{"formula": "Hf2NbC3", "sg": "P-3m1", "xc": "BLYP", "volume per atom [Å^3/atom]": 12.6}
{"formula": "Ti2Ru3RhAl2", "sg": "I-4m2", "xc": "r²SCAN", "volume per atom [Å^3/atom]": 13.8}
{"formula": "Sr3STe2", "sg": "I4/mmm", "xc": "GGA-PBEsol", "volume per atom [Å^3/atom]": 33.1}
{"formula": "GaPS2Se2", "sg": "C2", "xc": "GGA-PBEsol", "volume per atom [Å^3/atom]": 23.8}
{"formula": "CdZn3Se2Te2", "sg": "Cm", "xc": "PET-OMAD-S (machine-learned potential)", "volume per atom [Å^3/atom]": 26.6}
{"formula": "Cu2ZnSiS2Te2", "sg": "Fmm2", "xc": "r²SCAN", "volume per atom [Å^3/atom]": 22.0}
{"formula": "BaSiSe3", "sg": "C2/m", "xc": "HSE", "volume per atom [Å^3/atom]": 29.3}
{"formula": "beta1-Cu3Al", "sg": "Fm-3m", "xc": "r²SCAN", "volume per atom [Å^3/atom]": 12.1}
{"formula": "Ca2AgInTe4", "sg": "I-42m", "xc": "PET-MAD-S 1.6+D3(BJ) (machine-learned potential)", "volume per atom [Å^3/atom]": 38.1}
{"formula": "InN", "sg": "F-43m", "case": "+1.2% biaxial strain in the (001) plane", "xc": "vdW-DF3-opt1", "volume per atom [Å^3/atom]": 15.7, "expt.": "unstrained InN (P63mc): volume = 15.39 Å³/atom (diffraction)"}
{"formula": "HgPbS2", "sg": "Cm", "xc": "r2SCAN+rVV10", "volume per atom [Å^3/atom]": 27.6}
{"formula": "NaInS2", "sg": "R3m", "xc": "AM05", "volume per atom [Å^3/atom]": 21.6, "expt.": "NaInS2 (R-3m): volume = 20.76 Å³/atom (diffraction)"}
{"formula": "Zn2Cd2SeS3", "sg": "P1", "xc": "PET-OMAD-S+D3(BJ) (machine-learned potential)", "volume per atom [Å^3/atom]": 21.1}
{"formula": "barium metagermanate (BaGeO3)", "sg": "R-3", "case": "under biaxial strain of -0.5% in the (11-20) plane", "xc": "r²SCAN", "volume per atom [Å^3/atom]": 14.1}
{"formula": "MoIr2Zn", "sg": "Cmmm", "xc": "HSE", "volume per atom [Å^3/atom]": 14.1}
{"formula": "Ga3In2Bi5", "sg": "I-4m2", "case": "under biaxial strain of +0.8% in the (100) plane", "xc": "r²SCAN", "volume per atom [Å^3/atom]": 34.9}